rSCAN run on NbWS2Se2 (space group Pm) finished: density of states within about 0.4 eV of the Fermi level = 0.359 states/eV per atom
r²SCAN run on beta′-AgZn, under uniaxial strain of +2% in the [111] direction, other dimensions fixed finished: calculated band gap = 0.00 eV; vs observed: unstrained AgZn (phase not stated): band gap 0 eV (metallic, no gap)
GGA-PBE run on layered perovskite distrontium titanate finished: volume = 13.9 Å³ per atom; vs observed: volume 13.58 Å³/atom (diffraction)
r²SCAN run on ordered Na0.5Li0.5AgIn2S4 (space group C2) finished: electron effective mass = 0.22 electron masses